{"formula": "Cs2LiRhF6", "sg": "P-3m1", "case": "+1% uniaxial strain parallel to [11-20]", "xc": "DFT (PBEsol)", "lattice parameter a [angstrom]": 6.167, "unit cell dimension c [angstrom]": 5.137, "volumetric mass density [g/cm^3]": 4.773, "⟨dNN⟩ [angstrom]": 2.208, "shortest Rh–neighbor distance in the first coordination shell [angstrom]": 1.981, "maximum first-shell Rh–neighbour separation r_max [angstrom]": 1.981}
{"formula": "PtPd3P", "sg": "C2/m", "case": "under biaxial strain of +1% in the (001) plane", "xc": "DFT (r2SCAN)", "lattice parameter a [angstrom]": 7.884, "lattice parameter b [angstrom]": 7.947, "unit cell dimension c [angstrom]": 5.277, "volumetric mass density [g/cm^3]": 11.82, "⟨dNN⟩ [angstrom]": 2.394, "shortest Pt–neighbor distance in the first coordination shell [angstrom]": 2.393}
{"formula": "Co5Ga4Al", "sg": "P4/mmm", "xc": "DFT (r2SCAN)", "lattice parameter a [angstrom]": 2.841, "unit cell dimension c [angstrom]": 14.19, "volumetric mass density [g/cm^3]": 8.708, "⟨dNN⟩ [angstrom]": 2.458, "shortest Co–neighbor distance in the first coordination shell [angstrom]": 2.454, "maximum first-shell Co–neighbour separation r_max [angstrom]": 2.465}
{"formula": "Hf4ZnGaN2", "sg": "P-6m2", "case": "+3% uniaxial strain parallel to [11-20]", "xc": "DFT (r2SCAN)", "lattice parameter a [angstrom]": 3.223, "unit cell dimension c [angstrom]": 13.62, "volumetric mass density [g/cm^3]": 11.69, "⟨dNN⟩ [angstrom]": 2.378, "shortest N–neighbor distance in the first coordination shell [angstrom]": 2.208, "maximum first-shell N–neighbour separation r_max [angstrom]": 2.263}
{"formula": "Ti8AgAuGa6", "sg": "I4/mmm", "xc": "DFT (r2SCAN)", "lattice parameter a [angstrom]": 3.982, "unit cell dimension c [angstrom]": 31.79, "volumetric mass density [g/cm^3]": 7.289, "⟨dNN⟩ [angstrom]": 2.783}
{"formula": "In5Ga3Se7S", "sg": "P3m1", "case": "pressure: 0.5 GPa", "xc": "HSE06+D3", "lattice parameter a [angstrom]": 3.885, "unit cell dimension c [angstrom]": 33.25, "volumetric mass density [g/cm^3]": 5.228, "⟨dNN⟩ [angstrom]": 2.552, "shortest In–neighbor distance in the first coordination shell [angstrom]": 2.604, "maximum first-shell In–neighbour separation r_max [angstrom]": 2.774}
{"formula": "BaSrTe2", "sg": "P4/mmm", "xc": "DFT (r2SCAN)", "lattice parameter a [angstrom]": 4.880, "unit cell dimension c [angstrom]": 6.901, "volumetric mass density [g/cm^3]": 4.851, "⟨dNN⟩ [angstrom]": 3.450}
{"formula": "orthorhombic silicon disulfide", "case": "under biaxial strain of -4.5% in the (010) plane", "xc": "HSE06+D3", "lattice parameter a [angstrom]": 5.313, "lattice parameter b [angstrom]": 10.50, "unit cell dimension c [angstrom]": 5.285, "volumetric mass density [g/cm^3]": 2.076, "⟨dNN⟩ [angstrom]": 2.110, "shortest Si–neighbor distance in the first coordination shell [angstrom]": 2.110, "expt.": "SiS2 (Ibam): a = 5.564 Å (structure determination, on the paper's own axes); unstrained SiS2 (orthorhombic, Ibam): density 2.04 g/cm³"}